TaNbO5 (Amm2); DFT-r2SCAN; average volume per atom: 13.8 Å³/atom
Pd12InPb3 (Im-3m); DFT-PBE; average volume per atom: 17.4 Å³/atom
face-centered cubic lanthanum; DFT-r2SCAN; average volume per atom: 37.1 Å³/atom; vs measured: volume = 37.30 Å³/atom (diffraction)
WTiSe₄ (Pmma); r2SCAN+D3(BJ); average volume per atom: 21.2 Å³/atom
Mg₃CdZn₂O₆ (P3m1); DFT-PBEsol; average volume per atom: 10.1 Å³/atom
Cd8Zn4Se3S5Te4 (P1); PET-MAD-S 1.6 (machine-learned potential); average volume per atom: 27.1 Å³/atom
indium monotelluride (R3m); RPBE+D3; average volume per atom: 36.6 Å³/atom; vs measured: InTe (Fm-3m): volume = 29.22 Å³/atom (diffraction)
K₂RbTi₃P₃Br₆ (P6̄2m); DFT-PBEsol; average volume per atom: 28.1 Å³/atom
B2 YAu (Pm-3m); PET-OMAD-S (machine-learned potential); average volume per atom: 22.3 Å³/atom; vs measured: volume = 22.54 Å³/atom (diffraction)
Ni₂MnGa (I4/mmm); DFT-PBEsol; average volume per atom: 11.6 Å³/atom
GaAlN₂ (R3m); PET-OMat-S (machine-learned potential); average volume per atom: 11.2 Å³/atom
MgZnF₄ (I4₁md); DFT (LDA); average volume per atom: 11.0 Å³/atom